Calculated properties

Q: What does PBEsol give for CuPtCo2O4 [P2/m]?
A: The atomic volume is 9.9 Å³ per atom.

Task: estimate the LDA result for MgPd5Ag2 [I4/mmm].
Answer: atomic volume 14.8 Å³ per atom

Q: What does HSE06 give for Pb6S2SeTe3 [Pmmm] (biaxial ε∥ = -0.75%, (001) plane)?
A: The atomic volume is 31.0 Å³ per atom.

Q: What does PBEsol give for Mg2InSbO6 [R3] (under uniaxial strain of +2% in the [0001] direction)?
A: The atomic volume is 11.4 Å³ per atom.

Task: estimate the r²SCAN result for MgSc2ZrO6 [R3].
Answer: atomic volume 11.7 Å³ per atom

Q: What does PBEsol give for Ba4SbAsBr2 [I-4m2]?
A: The atomic volume is 38.8 Å³ per atom.

Q: What does r²SCAN give for La2CuN3 [Immm] (biaxial ε∥ = -1.2%, (100) plane)?
A: The atomic volume is 14.8 Å³ per atom.

Q: What does r²SCAN give for CaSnF6 [Fm-3m]?
A: The atomic volume is 18.8 Å³ per atom.

Q: What does HSEsol give for Lu4AuCu2Ga [R-3m]?
A: The atomic volume is 20.2 Å³ per atom.

Q: What does MACE-MPA-0 (machine-learned potential) give for Ba3ZnTaNbO9 [P3m1]?
A: The atomic volume is 14.3 Å³ per atom.

Task: estimate the r²SCAN result for HfNiAl [P-62m] (under uniaxial strain of -3.6% in the [1-100] direction).
Answer: atomic volume 15.3 Å³ per atom

Q: What does PBEsol give for RhPt8 [I4/mmm] (-1.5% uniaxial strain along [001])?
A: The atomic volume is 14.8 Å³ per atom.

Task: estimate the PBEsol+D3(BJ) result for stannite Cu2CdGeSe4 [I-42m] (+1% biaxial strain in the (001) plane).
Answer: atomic volume 22.1 Å³ per atom

Q: What does optB88-vdW give for C6H18BGaO [P21/c] (at 1 GPa)?
A: The atomic volume is 8.0 Å³ per atom.
Experimentally, C6H18BGaO (P21/c) at ambient pressure has a volume of 9.26 Å³/atom (190 K, diffraction).

Task: estimate the MACE-MPA-0 (machine-learned potential) result for indium sesquioxide [C2/m] (biaxial ε∥ = -1.5%, (001) plane).
Answer: atomic volume 12.5 Å³ per atom
As measured, unstrained In2O3 (R-3c) has a volume of 12.61 Å³/atom (diffraction).

Task: estimate the PBEsol result for Ag3CuIn2 [Amm2].
Answer: atomic volume 17.4 Å³ per atom